{"formula": "AsCdK2Na2Sb", "sg": "R3m", "xc": "r2SCAN", "net magnetic moment [μB/atom]": 0.00}
{"formula": "gallium niobium nitride GaNb3N6", "sg": "F222", "xc": "r2SCAN", "net magnetic moment [μB/atom]": 0.00}
{"formula": "Zr5TiN2", "sg": "Pmmm", "xc": "r2SCAN", "net magnetic moment [μB/atom]": 0.00}
{"formula": "B3Li2NO4", "sg": "Pm", "xc": "r2SCAN", "net magnetic moment [μB/atom]": 0.00}
{"formula": "Ti3Nb3CdGa", "sg": "R3", "xc": "r2SCAN+rVV10", "remark": "the magnetic order is undecided", "net magnetic moment [μB/atom]": 0.18}
{"formula": "Zn4SnO5", "sg": "Pbca", "xc": "r2SCAN+rVV10", "net magnetic moment [μB/atom]": 0.00}
{"formula": "scandium tungsten rhenium carbide ScWRe2C3", "sg": "P3m1", "xc": "r2SCAN", "net magnetic moment [μB/atom]": 0.00}
{"formula": "V-Fe-Zn compound V3Fe5Zn2", "sg": "I4/mmm", "xc": "r2SCAN", "net magnetic moment [μB/atom]": 0.00}
{"formula": "indium iridium oxide InIrO", "sg": "P-3", "xc": "r2SCAN", "net magnetic moment [μB/atom]": 0.00}
{"formula": "yttrium cobalt oxide Y2Co2O7", "sg": "Fd-3m", "xc": "r2SCAN+U", "net magnetic moment [μB/atom]": 0.00}
{"formula": "Sr2SnWO6", "sg": "P21", "xc": "r2SCAN+rVV10", "net magnetic moment [μB/atom]": 0.00}
{"formula": "calcium beryllium silicide Ca3Be2Si3", "sg": "Cmcm", "xc": "PBEsol", "net magnetic moment [μB/atom]": 0.00}
{"formula": "Ag5O4P", "sg": "P2", "xc": "r2SCAN+rVV10", "net magnetic moment [μB/atom]": 0.00}
{"formula": "protactinium osmium boride PaOs3B", "sg": "P6_3/mmc", "xc": "r2SCAN", "net magnetic moment [μB/atom]": 0.00}
{"formula": "Mg3O2", "sg": "Immm", "xc": "r2SCAN", "net magnetic moment [μB/atom]": 0.00}
{"formula": "B2Ir11RhSc2Sn2", "sg": "Cm", "xc": "r2SCAN", "net magnetic moment [μB/atom]": 0.00}
{"formula": "Y2Sc2ZrP3", "sg": "Ama2", "xc": "r2SCAN+rVV10", "remark": "the magnetic order is undecided", "net magnetic moment [μB/atom]": 0.06}
{"formula": "molybdenum oxide Mo2O5", "sg": "Cmmm", "xc": "r2SCAN", "net magnetic moment [μB/atom]": 0.00}
{"formula": "Cu2O7Si2", "sg": "R3", "xc": "r2SCAN+U", "remark": "the magnetic order is undecided", "net magnetic moment [μB/atom]": 0.18}
{"formula": "Bi2SiTe5", "sg": "P1", "xc": "r2SCAN+rVV10", "net magnetic moment [μB/atom]": 0.00}
{"formula": "BBe2HO4", "sg": "C2", "xc": "r2SCAN+rVV10", "net magnetic moment [μB/atom]": 0.00}
{"formula": "zirconium tin oxide Zr2SnO5", "sg": "P2_1/c", "xc": "r2SCAN+rVV10", "net magnetic moment [μB/atom]": 0.00}
{"formula": "cesium lanthanum fluoride Cs2LaF5", "sg": "Cmcm", "xc": "PBE0", "net magnetic moment [μB/atom]": 0.00}
{"formula": "WReCo4B2", "sg": "Amm2", "xc": "r2SCAN", "net magnetic moment [μB/atom]": 0.04}
{"formula": "Ca-Rh-Bi compound Ca3RhBi3", "sg": "Pnma", "xc": "r2SCAN+rVV10", "net magnetic moment [μB/atom]": 0.00}
{"formula": "manganese beryllium antimonide MnBe2Sb", "sg": "P2_1", "xc": "r2SCAN+rVV10", "net magnetic moment [μB/atom]": 0.00}
{"formula": "GeNbO", "sg": "P2_1/c", "xc": "r2SCAN", "remark": "the magnetic order is undecided", "net magnetic moment [μB/atom]": 0.01}
{"formula": "C15H7N5Se", "sg": "P21", "xc": "r2SCAN+D4", "net magnetic moment [μB/atom]": 0.00}
{"formula": "CrGeTe3", "sg": "Fdd2", "xc": "r2SCAN+rVV10", "net magnetic moment [μB/atom]": 0.60, "measured": "CrGeTe3 (layered van der Waals honeycomb, R-3): saturation moment per atom 0.6 μB (single crystal, 2 K, isothermal magnetization)"}
{"formula": "AsIn2Se6V", "sg": "P2_1/m", "xc": "r2SCAN+rVV10", "remark": "the magnetic order is undecided", "net magnetic moment [μB/atom]": 0.19}
{"formula": "F2RuS", "sg": "P3_121", "xc": "r2SCAN+rVV10", "net magnetic moment [μB/atom]": 0.00}
{"formula": "calcium lanthanum aluminum arsenide Ca3LaAlAs4", "sg": "P-43n", "xc": "r2SCAN", "net magnetic moment [μB/atom]": 0.00}